Calculated properties

According to r2SCAN+U, Ga₂MoNiO₆ [C2/c] has a net spin moment of 0.00 μB/atom. According to r2SCAN+rVV10, NaPaBrCl4 [C2/m] has an atomic volume of 33.2 A^3/atom. At the DFT-r2SCAN level, MoNi₂Rh [Pmm2] shows a perceptual lightness L* of 85, a redness (a*) of -1, a colour coordinate b* of -2 and a colour coordinate C* (CIELAB) of 3. According to r2SCAN shifted to the HSE06 gap, O₆V₂Zn [C2/c] has a n(589 nm) at 29° from the a axis of 2.40, a refractive index (589 nm, 57° from c) of 2.53 and a refractive index n along [010] at λ = 589 nm of 2.78. According to DFT-r2SCAN, YRh [Cmcm] has a R(450 nm) of 57 %, a R(550 nm) of 59 %, a R(633 nm) of 59 % and a R(650 nm) of 59 %. At the DFT-r2SCAN level, Au₂In₄La [Pnma] shows a C44 of 39.9 GPa, a C55 of 32.1 GPa and a C66 of 34.3 GPa. At the DFT-r2SCAN level, Ga₄La₂Ni₃Rh [P4̄m2] shows a formation energy per atom of -0.65 eV/atom. At the DFT-r2SCAN level, Co₂SrZn₃ [P6/mmm] shows a calculated bandgap energy of 0.00 eV. According to r2SCAN+rVV10, C₈H₈Br₂CdN₂S₂ [P1̄] has an atomic volume of 13.2 A^3/atom. Experiment gives C8H8Br2CdN2S2 (P-1) a volume of 13.79 Å³/atom (298 K, diffraction). At the DFT-r2SCAN level, Ag₃Mg₇ [C2/m] shows a R(450 nm) of 82 %, a R(550 nm) of 81 %, a R(633 nm) of 82 % and a R(650 nm) of 82 %. At the r2SCAN+rVV10 shifted to the HSE06 gap level, C13H16ClCuN3O3 [P-1] shows an optical absorption edge at 1 μm⁻¹ (direct transitions only) of 3.97 eV, a calculated energy difference ΔE (absorption onset minus band gap) of 0.85 eV, an optical absorption edge at 10 μm⁻¹ (direct transitions only) of 4.70 eV, a linear absorption coefficient (direct transitions, 589 nm) of 0.00 per μm and an ideal solar conversion efficiency of a 0.5 micron thick PV cell without phonon-assisted absorption of 0.7 %. According to r2SCAN+U+rVV10, ClI₂MnRb [P4/mmm] has a minimum Mn–Cl interatomic distance of 2.47 Å, a minimum Mn–I interatomic distance of 2.93 Å and a minimum Rb–I interatomic distance of 3.83 Å. According to DFT-r2SCAN, RbIO3 [R3m] has a valence-band hole effective mass within the ab plane of 1.7 mₑ and a m*h,∥c of 0.80 mₑ. At the r2SCAN+rVV10 level, CaLaY2Bi4 [P2/m] shows a ρλ product along the least favorable axis of 43.6 ×10⁻¹⁶ Ω m². According to DFT-r2SCAN, NdAg2In [Fm-3m] has an interband ε2 at 0.5 eV of 21, an interband ε2 at 0.75 eV of 29, an interband ε2 at 1 eV of 24, an interband ε2 at 1.25 eV of 19, an interband ε2 at 1.5 eV of 17 and an interband ε2 at 2 eV of 23. According to DFT-r2SCAN, O₆WYb₂ [P2/c] has an effective density of states in the valence band at 300 K of 3.4e+20 per cm³, a splitting between the top valence band and the next same-spin band of 0.00 eV and a splitting between the highest spin-up and highest spin-down valence states of 0.48 eV.